W2MoSi6 (space group C222) (biaxially strained by +1% in the (010) plane) was studied in RPBE, where its calculated band gap equals 0.00 eV.

Experimentally, ZrS2 (P-3m1) has a band gap of 1.7 eV. Within GW (G₀W₀@PBE), ZrS2 (zirconium disulphide) (space group P-3m1) is found to have a calculated band gap of 1.51 eV.

In the lab, CdTe (P63mc) shows a band gap of 1.47 eV (film, UV-Vis absorption). hexagonal cadmium(II) telluride (space group P6_3mc) was studied in HSE06@PBE, where its calculated band gap equals 1.54 eV.

Ba2YTaF12 (space group C222) was studied in HSE06@PBE, where its calculated band gap equals 7.37 eV.

Ru5Rh (space group C2/m) ((001) in-plane biaxial strain of +2.4%, no out-of-plane cell relaxation) was studied in r2SCAN+rVV10, where its calculated band gap equals 0.00 eV.

In3AlN4 (space group P3m1) was studied in SCAN, where its calculated band gap equals 0.53 eV.

Within HSE06@PBE, WMo3Te8 (space group Pmm2) (-1% uniaxial strain along [100]) is found to have a calculated band gap of 1.12 eV.

GeSiC2 (space group P3m1) (biaxially strained by +2.4% in the (11-20) plane) was studied in DFT-PBEsol, where its calculated band gap equals 1.89 eV.

GaAl5P6 (space group Pm) (with the lattice vectors of GaAl5As6) was studied in DFT-PBEsol, where its calculated band gap equals 1.64 eV.

Within rSCAN, NbWAl10 (space group R-3) (uniaxial strain ε = +2% along [0001]) is found to have a calculated band gap of 0.00 eV.

Within vdW-DF, PtFeCo (space group I4mm) is found to have a calculated band gap of 0.00 eV.

In the lab, MgGeO3 (Pbca) shows an optical gap of 5.68 eV (polycrystal, 295 K, diffuse reflectance). magnesium metagermanate ilmenite was studied in DFT-PBEsol, where its calculated band gap equals 3.93 eV.

RhCu3 (space group Cmme) (at 6 GPa) was studied in BLYP, where its calculated band gap equals 0.00 eV.

In the lab, NaTaO3 (perovskite, Pnma) shows a band gap of 4.0 eV (approximate). Within DFT (LDA), NaTaO3 (sodium metatantalate) (space group R-3) is found to have a calculated band gap of 4.66 eV.

NbRu (space group P4/mmm) (at 12 GPa) was studied in DFT-PBE, where its calculated band gap equals 0.00 eV.

K2MoCl6 (potassium hexachloromolybdate(IV)) (space group Fm-3m) (biaxially strained by +0.75% in the (111) plane) was studied in DFT-PBE, where its calculated band gap equals 0.00 eV.

Within HSE06@PBE, CaMg2As2 (space group P-3m1) (+0.8% biaxial strain in the (0001) plane) is found to have a calculated band gap of 1.86 eV.

Experimentally, KCl (Fm-3m) has a band gap of 8.1 eV (threshold of recombination-luminescence excitation). rock-salt muriate of potash was studied in SCAN, where its calculated band gap equals 5.88 eV.

HfZrSe4 (space group R-3m) (at 6 GPa) was studied in DFT-PBEsol, where its calculated band gap equals 0.00 eV.

Within SCAN, LaHfPt2 (space group Amm2) is found to have a calculated band gap of 0.00 eV.

Within PBEsol0, Cd3ZnS4 (space group P-43m) (at 1.5 GPa) is found to have a calculated band gap of 2.93 eV.

Within DFT-PBE, Tl6AsSbO6 (space group Cm) (at 2 GPa) is found to have a calculated band gap of 1.22 eV.

Within HSE06@PBE, a sheet of ZrSSe is found to have a calculated band gap of 1.65 eV.

Within DFT-PBEsol, Al2PAs (space group P-4m2) is found to have a calculated band gap of 1.12 eV.

KCaHfNbO6 (space group F-43m) was studied in DFT-HSE06, where its calculated band gap equals 3.90 eV.

Within WC, ScAlN2 (space group R3m) is found to have a calculated band gap of 2.96 eV.

TaVSi4 (space group P2) (biaxially strained by +2% in the (100) plane) was studied in DFT-PBE, where its calculated band gap equals 0.00 eV.

Within DFT-PBE, WMoNi6 (space group P-6m2) is found to have a calculated band gap of 0.00 eV.

In the lab, Si3N4 (amorphous) shows a band gap of 5.0 eV (298 K). beta-trisilicon tetranitride was studied in mBJ, where its calculated band gap equals 5.72 eV.

In the lab, unstrained Pd3Bi2Se2 (C2/m) shows a band gap of 0 eV (a metal, no gap). Pd3Bi2Se2 (space group C2/m) (biaxially strained by +3% in the (010) plane) was studied in DFT-r2SCAN, where its calculated band gap equals 0.00 eV.

Within DFT-PBE, Na3CuBr4 (space group P-43m) is found to have a calculated band gap of 1.73 eV.

HfWSn2O8 (space group Pmmm) was studied in DFT-PBEsol, where its calculated band gap equals 0.00 eV.